Simulation summary

1. NaScSe2 in P3m1, with the lattice vectors of CuScSe2: HSEsol calculated smallest direct gap 3.075 eV, hole mass (harmonic mean over directions) 0.770 m_e
2. SbAs3Se6 in P21/m, [100] axis strained uniaxially by -1.6%: MN15 calculated smallest direct gap 2.450 eV
3. Li4Ba2SrCaP4 in C2/m, [100] axis strained uniaxially by -1.5%: HSE06 calculated smallest direct gap 1.690 eV, energy relative to the unstrained cell 0.969 meV/atom, uniaxial stress, positive in tension -0.873 GPa
4. C6H4Br2O2S in Pc, biaxially strained by -1% in the (001) plane: DD-r2SCANH calculated smallest direct gap 5.623 eV
5. CH4N2S in Pmc21, external pressure of 4 GPa: rVV10 calculated smallest direct gap 2.987 eV
6. Li5HCl4 in I4/mmm, +2% uniaxial strain along [110]: HSE06 calculated smallest direct gap 5.813 eV, energy relative to the unstrained cell 0.728 meV/atom, uniaxial stress, positive in tension 0.776 GPa
7. Cu2B2S3Se in Pc, +3% uniaxial strain along [100]: PBEsol calculated smallest direct gap 1.545 eV
8. Rb3ReO4 in Imm2, uniaxially strained by +2.4% along [001], zero transverse strain: r2SCAN0 calculated smallest direct gap 4.181 eV, median energy of the optical transitions 9.983 eV
9. Kr in Fm-3m, external pressure of 1.5 GPa: B3LYP calculated smallest direct gap 9.007 eV [experimental value: Kr (solid, Fm-3m) at ambient pressure: band gap 11.6 eV (single crystal)]
10. GaS in R-3m, [11-20] axis strained uniaxially by -1.2%: rev-vdW-DF2 calculated smallest direct gap 1.486 eV [experimental value: GaS (3-layer polytype, R-3m): band gap 2.55 eV (film, room-temperature photoluminescence)]
11. dimorphite (As4S3) in Pnma, +1% biaxial strain in the (001) plane: LDA calculated smallest direct gap 1.960 eV
12. LaTaO4 in Pbca, biaxially strained by -1.2% in the (001) plane: HSE06 calculated smallest direct gap 4.169 eV, hole mass (harmonic mean over directions) 0.944 m_e, energy relative to the unstrained cell 4.426 meV/atom, mean in-plane stress, positive in tension -4.284 GPa
13. KMgBiF6 in P312, external pressure of 3 GPa: HSE06 calculated smallest direct gap 5.958 eV, hole mass (harmonic mean over directions) 4.541 m_e
14. BaSe2O in P-421m: HSE06 calculated smallest direct gap 1.191 eV
15. Zn2In3AlO8 in R-3m: LDA calculated smallest direct gap 1.607 eV
16. NbS3-I in P-1: r2SCAN+D3(BJ) calculated smallest direct gap 0.790 eV [experimental value: NbS3 (type II, P21/m): band gap 0.38 eV (Peierls (CDW) gap 2Δ, below the Peierls transition, resistivity)]